We ran HSE06 on the (11-20) surface of rhombohedral Sc2SnN (R-3m) (4.9 Å thin film) and found that its computed band gap is 0.00 eV.
When the (010) surface of orthorhombic LaNbO4 (Cmc2_1) (14.6 Å thin film) is calculated with SCAN+rVV10, the computed band gap is 3.43 eV. When LaNbO4 (C2/c) is measured, the optical gap is 4.35 eV (from a fit that allows for excitons, at an unstated temperature, by diffuse reflectance, on a powder).
When the (010) surface of orthorhombic HfPd8Al2 (Immm) (10.3 Å thin film) is calculated with HISS, the computed band gap is 0.00 eV.
We ran PBEsol on hexagonal Ba2PbBr3I3 (P-62m) and found that its computed band gap is 2.78 eV.
When the (010) surface of Au2SnBi2 (P21/m) (6.5 Å film) is calculated with HSE06, the computed band gap is 0.00 eV.
When Fe2Pd8Au (C2/m) is calculated with HSE12, the computed band gap is 0.00 eV.
We ran HISS on a (110) film of MgF2 (about 10 Å thick, with H for the outermost F) and found that its computed band gap is 5.54 eV.
When the (100) surface of tetragonal FePt4Ni3 (I4/mmm) (3.8 Å thin film) is calculated with HSE06, the computed band gap is 0.00 eV.
When a (110) film of La2Ti2O7 (roughly 12 angstroms thick, using the ordered phase's crystallographic axes, outermost oxygen atoms replaced by sulfur) is calculated with HISS, the computed band gap is 4.86 eV.
We ran LDA on the (111) surface of cubic Ag3ZnIn8 (Pm-3m) (3.8 Å thin film) and found that its computed band gap is 0.00 eV.
When tetragonal Ca4Cu6AlInSn8 (I-42m) is calculated with SG4, the computed band gap is 0.00 eV.
We ran DD-PBE0 on monoclinic KRhS2 (C2/m) and found that its computed band gap is 1.93 eV.
We ran PBEsol+DMFT on the (10-10) surface of hexagonal Ti3Co2Ga3 (P-62m) (5.7 Å thin film) and found that its computed band gap is 0.00 eV.
We ran HISS on tetragonal Ti2MnIn (P4/mmm) and found that its computed band gap is 0.00 eV.
We ran HSEsol on the (11-20) surface of InCdTiCl6 (P312) (9.9 Å film) and found that its computed band gap is 2.61 eV.
When rhombohedral PbBi2Po4 (R-3m) is calculated with HSE06, the computed band gap is 0.27 eV.
We ran HSE06 on monoclinic CaSe2O5 (C2/c) and found that its computed band gap is 5.06 eV.
We ran rMS-RPBEl on monoclinic Sc6BiSe3 (P2_1/m) and found that its computed band gap is 0.00 eV.
We ran HSE06 on the (110) surface of monoclinic FePdNi4 (C2/m) (6.4 Å thin film) and found that its computed band gap is 0.00 eV.
When rhombohedral Cs5CuBi2 (R-3m) is calculated with r²SCANh, the computed band gap is 1.18 eV.
We ran r²SCAN on the (110) surface of cubic TiMnIrZn (F-43m) (4.2 Å thin film) (remark: doubtful) and found that its computed band gap is 0.00 eV.
When the (101) surface of tetragonal V2MoO6 (P4_2/mnm) (8.1 Å thin film) is calculated with WC (remark: doubtful: the gap is so narrow that the bands may be crossed or inverted), the computed band gap is 0.08 eV.
We ran HSE06 on orthorhombic Hf2WIrO8 (Cmm2) and found that its computed band gap is 0.00 eV.
When monoclinic Zr2NiS4 (Cm) is calculated with r²SCAN, the computed band gap is 0.18 eV.
We ran SOGGA on the (110) surface of tetragonal Hf4MoPd3 (P4/mmm) (11.5 Å thin film) and found that its computed band gap is 0.00 eV.
We ran HSE06 on the (010) surface of orthorhombic RbKC2 (Pnma) (8.6 Å thin film) and found that its computed band gap is 3.59 eV.
When orthorhombic CoNi4Ag3 (Cmmm) is calculated with HSE06, the computed band gap is 0.00 eV.
We ran HSE06 on the (10-10) surface of SrPdIn (P-62m) (6.5 Å film) and found that its computed band gap is 0.00 eV.
We ran HSEsol on triclinic HfCr3C2N2 (P-1) and found that its computed band gap is 0.00 eV.
When the (100) surface of CaIrCoSi2 (I-4m2) (4.0 Å film) is calculated with HSEsol, the computed band gap is 0.00 eV.
We ran HSE12s on the (110) surface of Fe5AlSi4 (P4/mmm) (7.8 Å film) and found that its computed band gap is 0.00 eV.
When the (110) surface of CoNiZnGe (F-43m) (8.1 Å film) is calculated with HSE12s, the computed band gap is 0.00 eV.